First-principles data

- monoclinic Cd2 Pb2 Se5 Zn1 in Cm, no. 8: HSE volume 30.9 Å³/atom
- SrO2 in Pnma, +0.5% biaxial strain in the (010) plane: GGA-PBEsol volume 17.1 Å³/atom; vs expt.: unstrained SrO2 (I4/mmm): volume 13.76 Å³/atom (diffraction)
- trigonal Ba1 Br1 O6 Rh1 in P312, no. 149: GGA-PBEsol (remark: doubtful: two programs disagree under PBEsol) volume 14.7 Å³/atom
- triclinic Al1 Pd7 in P-1, no. 2: PET-MAD-S 1.6 (machine-learned potential) volume 14.7 Å³/atom
- cubic silicon tetrabromide in I-43m, no. 217, pressure: 0.5 GPa: HSE06+D3 volume 38.6 Å³/atom; vs expt.: SiBr4 (P21/c) at ambient pressure: volume 33.91 Å³/atom (147 K, diffraction)
- orthorhombic As3 Mg2 Sb1 in Cmc21, no. 36, pressure: 1 GPa: r²SCAN volume 27.0 Å³/atom
- hexagonal Ag1 As1 Sr1 in P-6m2, no. 187: HSE volume 25.5 Å³/atom; vs expt.: Ag1 As1 Sr1 (P63/mmc): volume 24.55 Å³/atom (diffraction)
- NiGaSi2O6 in R3: CHGNet 0.3.0 (machine-learned potential) volume 8.8 Å³/atom